Formula & Space group & System & Theory & Remark & Result & experiment \\
\hline
C6H4ClNO2 & P-1 & at a pressure of 1.5 GPa & rVV10 & - & volume 10.0 Å³ per atom & C6H4ClNO2 (P-1) at ambient pressure: volume 11.04 Å³/atom (90 K, diffraction) \\
Zr2TiPd2Si3 (zirconium titanium palladium silicide) & Cmc21 & - & DFT (PBEsol) & - & density of states within about 0.4 eV of the Fermi level 0.503 states/eV per atom & - \\
LiRuO3 (lithium ruthenium oxide) & P21/c & - & HSE06 hybrid DFT & doubtful: the k-points may have missed a band edge, or a crossing of bands & calculated band gap 2.10 eV & - \\
C8H5ClN4 & P-1 & - & DD-r²SCANH & - & calculated band gap 5.24 eV & - \\
Mg2Sc2O5 (magnesium scandium oxide) & P63/mmc & - & SCAN & - & volume 12.2 Å³ per atom & - \\
NbRhCoCu intermetallic & F-43m & - & DFT (PBEsol) & without LO-TO splitting & highest zone-center phonon frequency 229 cm⁻¹ & - \\
Hf2FeCo6 & C2/m & - & DFT (PBEsol) & - & lattice constant a 4.635 Å; lattice constant b 8.032 Å; lattice constant c 6.182 Å; density 11.51 g/cm³; mean distance to the nearest neighbour 2.418 Å; β of the conventional cell 106.1 ° & - \\
Nb3VS8 (niobium vanadium sulfide) & P-6m2 & - & r²SCAN+rVV10 & - & calculated band gap 0.00 eV & - \\
C20H14N4 & P-1 & at a pressure of 3 GPa & r²SCAN+D3(BJ) & - & mean electron effective mass 1.61 electron masses & - \\
C2H10N2O5 & P21212 & - & r²SCAN+D3(BJ) & - & volume 7.9 Å³ per atom & volume 8.26 Å³/atom (diffraction) \\
BaMg3O4 (barium magnesium oxide) & Cmmm & - & mBEEF & - & hole mass (harmonic mean over directions) 1.078 m_e & - \\
K2CdGe (potassium cadmium germanide) & Cmcm & - & r2SCAN meta-GGA & - & volume 33.6 Å³ per atom & - \\
SnNi2La2SiAs2 & P4mm & - & PBEsol+DMFT & - & largest lasting moment of a d shell in the paramagnet 0.072 μB; largest instantaneous moment of a d shell 0.977 μB; mass enhancement of the quasiparticles 1.153 & - \\
Zr4HfMoN6 (zirconium hafnium molybdenum nitride) & C2/m & - & r2SCAN meta-GGA & - & bulk modulus 163 GPa & - \\
Nb6WPd intermetallic & I4/mmm & - & r2SCAN meta-GGA & - & elastic constant C33 290.2 GPa; elastic constant C44 66.04 GPa; Poisson's ratio (Hill average) 0.350; longitudinal speed of sound in a polycrystal 5.324 km/s; transverse speed of sound in a polycrystal 2.556 km/s; elastic Debye temperature 330.5 K & - \\
ordered SrS0.25Se0.75 & Cmmm & at the lattice parameters of Ba4SSe3 & r²SCAN+rVV10 & - & calculated band gap 2.88 eV & - \\